formula	symmetry	system	method	remark	result	experiment
monoclinic Si$_4$CGe$_3$	No. 6	neutral vacant C site (Va$_{C}$) (site 2 of 2), supercell size: 32 atoms, reference: pure elements	AM05	doubtful: it includes the strain energy of another functional's geometry	formation energy 0.2 eV	-
TiFeSb	-	(110) film, about 8 Å thick, with Mn for the outermost Ti	PBEsol	doubtful	mean distance to the nearest neighbour 2.336 Å; height between the outermost atoms 6.325 Å; distance from a replaced site to the nearest atom of the rest of the film 2.262 Å	-
ScGe	Cmcm	(010) surface, 5.1 Å film	LDA	-	density of states within about 0.2 eV of the Fermi level 0.855 states/eV per atom	-
HfSi2	Fddd	(100) surface, 6.3 Å film	PET-MAD-S 1.6 (machine-learned potential)	-	surface energy 2.1 J/m2	-
orthorhombic ordered In$_{0.5}$Ga$_{0.5}$P	No. 31	(100) facet, thickness t = 4.0 Å	HSE06@PBE	-	calculated smallest direct gap 2.531 eV	bulk In0.5Ga0.5P (alloy, F-43m): band gap 1.9 eV (295 K)
monoclinic Bi$_2$Sb$_4$Se$_2$Te$_7$	No. 12	2D sheet, 2-layer slab	PBE+D3(BJ)	-	calculated band gap 0.4 eV	-
NiAs2O6	P-31m	neutral Ni-on-As antisite, 27-atom cell	PBE	-	net spin moment of the cell 7.002 μB; largest spin moment on one atom 1.674 μB	-
rhombohedral Sc$_3$GaO$_6$	No. 148	neutral vacant O site (Va$_{O}$), supercell size: 40 atoms, reference: pure elements	PBE	-	formation energy 5.3 eV	-
A15 SnV$_3$	-	-	LDA	-	calculated band gap 0.0 eV	band gap 0 eV (a metal, no gap)
CaCu5-type Ni$_5$Y	-	-	PBE	-	lattice constant a 4.888 Å; lattice constant c 3.961 Å	a = 4.893, c = 3.975 Å (hexagonal)
C38-type AlMnGe	-	(100) facet, thickness t = 3.8 Å	PBEsol	-	density of states within about 0.2 eV of the Fermi level 0.823 states/eV per atom; spin polarisation near the Fermi level -43.49 %; largest spin moment on one atom 2.852 μB	-
tetragonal YSi$_2$TaO$_8$	No. 119	neutral vacant O site (Va$_{O}$) (site 1 of 2), cell size N$_{atoms}$ = 36	r2SCAN	-	calculated widest gap near the Fermi level 1.844 eV; calculated gap between filled and empty levels 1.844 eV	-
monoclinic BiSbS$_3$	No. 8	neutral vacant S site (Va$_{S}$) (next to 2 Sb), cell size N$_{atoms}$ = 30	HSE06	-	calculated widest gap near the Fermi level 0.525 eV; calculated gap between filled and empty levels 0.511 eV	-
Ag$_2$Sc	-	thin (001)-oriented layer, thickness: approx. 14 Å	PW91	-	work function 4.2 eV	-
hexagonal Ag$_2$Na	No. 191	Cu on the Ag site (Cu$_{Ag}$), 1 out of 18	PBEsol	-	substitution energy 0.5 eV	-
monoclinic Al$_2$GaIn$_5$P$_6$Sb$_2$	No. 6	-	MACE-MPA-0+D3(BJ) (machine-learned potential)	-	formation energy -0.2 eV/atom	-